| Crystal | Symmetry | Case | Method | Remark | Result | experiment |
|---|---|---|---|---|---|---|
| trigonal Cd₂SnSSe₂ | P3m1, trigonal | - | r2SCAN | - | lattice constant a 4.057 Å; lattice constant c 9.874 Å | - |
| monoclinic ZrSe₃ | P2₁/m, monoclinic | 2D sheet, 1 layer | PBE+D3(BJ) | - | mean distance to the nearest neighbour 2.558 Å; height between the outermost atoms 6.201 Å; lattice constant a 3.724 Å; lattice constant b 5.376 Å | - |
| tetragonal WMoGeSi₃ | P4mm, tetragonal | substitutional Pb impurity at the Mo site, 1 in 4 | LDA | - | density of states within about 0.4 eV of the Fermi level 0.334 states/eV per atom | - |
| rhombohedral In₂TeSe | R3m, rhombohedral | 2D sheet, 1 layer | PET-OMAD-S+D3(BJ) (machine-learned potential) | - | cleavage energy 0.49 J/m2 | - |
| LuLa | - | slab model of the (112̄0) surface, about 11 Å thick, with Sc for the outermost La | PBEsol | - | calculated band gap 0.00 eV | - |
| cubic perovskite KTaO₃ | - | neutral Ta monovacancy, 35-atom cell | r2SCAN | - | net spin moment of the cell 5 μB; largest spin moment on one atom 0.573 μB | - |
| Fe3PtPd2 | P4/mmm | - | PBEsol | - | magnetic moment 1.67 μB/atom | - |
| WMoS2Se2 | Pm | sheet, 1 layer | r2SCAN+D3(BJ) | - | cleavage energy 0.46 J/m2 | - |
| IrPt | - | (010) film, about 8 Å thick, with Ni for the outermost Ir | r2SCAN | - | calculated band gap 0.00 eV | - |
| layered LiMoO₂ | R3̄m, rhombohedral | (112̄0)-oriented surface, 4.1 Å film | PET-MAD-S 1.6 (machine-learned potential) | - | surface energy 1.85 J/m2 | - |
| orthorhombic IrPdGe₂ | Pmc2₁, orthorhombic | (010)-oriented surface, 12.4 Å film | PET-OMat-S (machine-learned potential) | - | surface energy 1.32 J/m2 | - |
| rhombohedral GeSb₂Te₄ | R3̄m, rhombohedral | neutral Te antisite on the Sb site, 28-atom cell, from the pure elements | PBEsol | - | formation energy 0.00 eV | - |
| GaSb | - | substitutional Zn impurity at the Ga site, 1 in 16 | r2SCAN | - | substitution energy 0.26 eV | - |
| monoclinic MgTiTa₂O₈ | P2, monoclinic | neutral O self-interstitial, 24-atom cell | PBEsol | - | largest shift of a host atom 0.591 Å | - |
| monoclinic AlIn₂GaTeSe₃ | Cm, monoclinic | - | PBE+D3(BJ) | - | electron effective mass 0.12 m_e | - |
| LaY | R3m | - | r2SCAN | - | calculated band gap 0.00 eV | LaY (phase not stated): band gap = 0 eV (a metal, no gap) |
| GeSi2N4 | P21/m | - | rev-vdW-DF2 | - | hole mass (harmonic mean over directions) 1.090 m_e | - |
| hexagonal MoGe | P6/mmm, hexagonal | (101̄0)-oriented surface, 10.9 Å film | PBE | - | mean distance to the nearest neighbour 2.609 Å; distance between the film's outermost nuclei 9.353 Å; shortest distance between two atoms 2.537 Å | - |
| TaW | - | (010) film, about 9 Å thick ({110} on the underlying cubic axes), with Mo for the outermost Ta | PBEsol | - | mean distance to the nearest neighbour 2.679 Å; height between the outermost atoms 6.675 Å; distance from a replaced site to the nearest atom of the rest of the film 2.694 Å | - |
| orthorhombic SrAlInS₄ | Ama2, orthorhombic | - | WC | doubtful: it includes the strain energy of another functional's geometry | energy of mixing from SrIn2S4 and SrAl2S4 in the Cccm structure 5.775 meV/atom | - |
| hexagonal Be₂Mn | P6₃/mmc, hexagonal | neutral Be monovacancy (site 1 of 2), 36-atom cell | PBEsol | - | density of states within about 0.4 eV of the Fermi level 0.625 states/eV per atom | - |
| Si | - | (111)-oriented surface, 15.7 Å film, hydrogen-capped | HSE06@PBE | - | electron affinity 3.60 eV | - |
| rock-salt SnS | Fm-3m | - | r2SCAN | - | volume 24.4 Å³/atom | volume = 24.39 Å³/atom (diffraction) |
| monoclinic Al₆Ga₂Te₃Se₅ | Pm, monoclinic | - | PBE+D3(BJ) | - | volume 26.7 Å³/atom | - |
| Bi₂InSbTe₃Se₃ | - | 2D sheet | PBE | - | ionization potential 5.44 eV | - |
| Hf3ZrN4 | I4/mmm | C substituting for N (next to 5 Hf and 1 Zr), 6.25% C | r2SCAN | - | density of states within about 0.4 eV of the Fermi level 0.285 states/eV per atom | - |
| rhombohedral GaAlPSb | R3m, rhombohedral | (112̄0)-oriented surface, 4.1 Å film | PBEsol | - | ionization potential 5.41 eV | - |
| monoclinic SnGeSb₂Te₅ | Cm, monoclinic | (010)-oriented surface, 6.1 Å film | PBE | - | calculated band gap 0.62 eV | - |
| hexagonal InGaS₂ | P6₃mc, hexagonal | 2D sheet, 3 layers | r2SCAN+D3(BJ) | - | cleavage energy 0.28 J/m2 | - |
| hexagonal CaCuP | P6₃/mmc, hexagonal | (112̄0)-oriented surface, 6.0 Å film | r2SCAN | - | electron affinity 3.42 eV | - |
| TiSnS4 | C2/m | sheet, 1 layer | PBE+D3(BJ) | doubtful: the gap is so narrow that the bands may be crossed or inverted | calculated smallest direct gap 0.724 eV | - |
| monoclinic ZnV₂O₆ | C2, monoclinic | substitutional Ti impurity at the vanadium site, 1 in 8 | PBE | - | lattice constant a 10.34 Å; lattice constant b 3.671 Å; lattice constant c 6.939 Å; mean distance from the doped site to its 2 nearest neighbours 1.782 Å; change in volume per atom 2.317 % | - |